Calculated properties

[LDA] Mg2Hg3Te5 (Imm2): calculated band gap = 0.21 eV
[rVV10] W3MoO8 (P-6m2): density = 9.160 g/cm³, mean distance to the nearest neighbour = 2.063 Å, lattice constant a = 2.856 Å, lattice constant c = 19.90 Å, mean distance from the O site to its 3 nearest neighbours = 2.063 Å
[rev-vdW-DF2] B3N2As (Cm): mean distance from the As site to its 4 nearest neighbours = 2.055 Å
[PBE] Ga2AlP3 (Imm2), shear strain of +4.5% between the [001] and [100] directions (remark: without LO-TO splitting): highest zone-center phonon = 432 cm⁻¹
[r2SCAN] RbN3 (P4/mmm): electron effective mass = 0.63 electron masses
[PET-MAD-S 1.6 (machine-learned potential)] BaHgF4 (R-3m): bulk modulus = 72 GPa
[r2SCAN] Mn4O3F9 (C2): magnetic moment = 0.81 μB per atom
[GFN1-xTB (tight binding)] In6GaAlP8 (Pm) (remark: without LO-TO splitting): highest zone-center phonon = 378 cm⁻¹
[MACE-MPA-0 (machine-learned potential)] Sn2Ge3Te5 (C2/m): volume = 29.2 Å³ per atom
[PBE] BaPd2CTe (P4mm), cell parameters taken from BaPd2CSe: density of states within about 0.2 eV of the Fermi level = 0.390 states/eV per atom
[LDA] NbW2MoSe8 (P-6m2) (remark: doubtful: it includes the strain energy of another functional's geometry): formation energy = -0.69 eV per atom
[optB88-vdW] Ca2WMoO8 (C2), -1.2% uniaxial strain along [010]: calculated band gap = 3.13 eV
[r2SCAN] Zr3TiO8 (Amm2) (remark: doubtful): electron effective mass = 2.51 electron masses
[PET-MAD-S 1.6 (machine-learned potential)] SnGe7Pb4 (P3m1): formation energy = 0.22 eV per atom
[SCAN] Pt2Pd2GeSi3 (Pm), [100] axis strained uniaxially by -1.2%: density of states within about 0.2 eV of the Fermi level = 0.256 states/eV per atom
[PBEsol] Zr3AlN (Cmcm), -1.5% biaxial strain in the (001) plane, other dimensions held: density of states within about 0.2 eV of the Fermi level = 0.615 states/eV per atom
[PBE] AgInSe2 (P4/mmm), cell parameters taken from AgBiSe2: mean distance to the nearest neighbour = 2.880 Å, mean distance from the In site to its 6 nearest neighbours = 2.941 Å
[PBE] TiTa2IrCo8 (Cm), -2% biaxial strain in the (001) plane: longest distance from Ta to its first shell of neighbours = 2.659 Å, strain normal to the (001) plane = 1.083 %
[PBE] ScAg2In (Fm-3m): density = 7.924 g/cm³, mean distance to the nearest neighbour = 2.946 Å, lattice constant a = 6.802 Å, mean distance from the In site to its 8 nearest neighbours = 2.946 Å; vs experimental value: a = 6.72 Å (diffraction)
[PBE] Sr2TiRuO6 (P4/mcc) (remark: doubtful): energy relative to the I4/m order = 6.576 meV/atom
[PET-OMat-S (machine-learned potential)] Cu2NiAl (F-43m): formation energy = -0.27 eV per atom
[MACE-MPA-0 (machine-learned potential)] LiCaSn2 (F-43m) (remark: without LO-TO splitting): highest zone-center phonon = 198 cm⁻¹
[r2SCAN] β-SrSi2, [001] axis strained uniaxially by -2.4%: volume = 22.5 Å³ per atom; vs experimental value: unstrained SrSi2 (I41/amd): volume = 22.63 Å³/atom (diffraction)
[PBE] HfZrSi2 (Cmmm): volume = 17.9 Å³ per atom